First-principles data

compound	symmetry	system	method	result	expt.
SrAl2HfO6	Imm2, #44	(001)-plane biaxial strain: +0.8%	MACE-MPA-0 (machine-learned potential)	volume 10.7 Å³ per atom	-
cubic strontium cobaltite	-	(001)-plane biaxial strain: -0.5%	RPBE	magnetic moment 0.48 μB per atom	unstrained SrCoO3 (cubic perovskite, Pm-3m): saturation moment per atom = 0.5 μB
In2AlP2Sb	Imm2	-3% biaxial strain in the (001) plane, other dimensions held	WC	energy relative to the unstrained cell 22.13 meV/atom; mean in-plane stress, positive in tension -4.710 GPa	-
NaCl-type yttrium antimonide	-	-	PET-OMat-S (machine-learned potential)	shear modulus (Hill average) 31.30 GPa; Young's modulus (Hill average) 79.81 GPa; elastic constant C11 138.7 GPa; elastic constant C12 19.32 GPa; elastic constant C44 19.70 GPa	-
Ti2Si3C5	P3m1, #156	-	PBE	lattice constant a 3.186 Å; lattice constant c 13.20 Å; density 3.436 g/cm³; mean distance to the nearest neighbour 1.935 Å	-
Mn5C2	C2/c, #15	-	PW91	calculated band gap 0.00 eV	-
Ca3ZnS4	Pm-3m, #221	-	PBEsol	calculated band gap 0.00 eV	-
Nb7Ni6	R-3m, #166	-	revPBE	density of states within about 0.4 eV of the Fermi level 0.999 states/eV per atom	-
Ba2CaTi3O9	P4/mmm, #123	(001)-plane biaxial strain: +1.5%	LDA	calculated band gap 1.58 eV	-
yttrium pyrosilicate (Y2Si2O7)	Fd-3m, #227	P = 6 GPa	rSCAN	electron effective mass 1.28 electron masses	-
rhombohedral Bi2Se3	R-3m	-	MACE-MPA-0+D3(BJ) (machine-learned potential)	volume 28.3 Å³ per atom	volume = 28.38 Å³/atom (diffraction)
BaCaZrTiO6	F-43m, #216	-	PBE	formation energy -3.12 eV per atom	-
Ta	Im-3m	-	PBE	volume 18.3 Å³ per atom	volume = 18.06 Å³/atom (diffraction)
In4SbP3	P-43m	-	PBE	Vickers hardness (empirical estimate) 3.993 GPa; longitudinal speed of sound in a polycrystal 4.227 km/s; transverse speed of sound in a polycrystal 2.333 km/s; elastic Debye temperature 252.5 K	-
ScIn2AlO6	R3, #146	-	SevenNet-0 (machine-learned potential)	bulk modulus 164 GPa	-
AuCuSn2	P-3m1	+1% biaxial strain in the (0001) plane	PBEsol	lattice constant a 4.273 Å; lattice constant c 15.68 Å; density 10.00 g/cm³; mean distance to the nearest neighbour 2.662 Å; shortest distance from Au to its first shell of neighbours 2.594 Å; longest distance from Au to its first shell of neighbours 2.846 Å	-
ScAl3O6	Cm, #8	-	SevenNet-l3i5 (machine-learned potential)	shear modulus (Hill average) 81.01 GPa; Young's modulus (Hill average) 209.1 GPa; Poisson's ratio (Hill average) 0.290; longitudinal speed of sound in a polycrystal 8.871 km/s; transverse speed of sound in a polycrystal 4.822 km/s; elastic Debye temperature 729.6 K	-
Sr4Bi3	I-43d, #220	uniaxially strained by +1.2% along [111]	PBE	volume 38.7 Å³ per atom	unstrained Sr4Bi3 (I-43d): volume = 36.81 Å³/atom (diffraction)
ZrTi3Si3Ge	Pm	-0.75% biaxial strain in the (001) plane	PET-OMat-S (machine-learned potential)	volume 15.9 Å³ per atom	-
Mn2GaSi	Pmn2_1, #31	ferromagnetic configuration	PBE	magnetic moment 1.06 μB per atom	-
In2PAs	R3m, #160	-	PBEsol	lowest optical phonon at the zone centre (negative if imaginary) 46.93 cm⁻¹	-
In6Al2P7As	P3m1, #156	-	r²SCAN	formation energy -0.43 eV per atom	-
h-MgO	P63/mmc	at 8 GPa	PBE0@PBE	calculated smallest direct gap 6.023 eV	MgO (Fm-3m) at ambient pressure: band gap = 7.77 eV
HfTiB4	P6/mmm, #191	uniaxially strained by +2.4% along [0001]	r²SCAN	mean transverse strain -0.375 %	-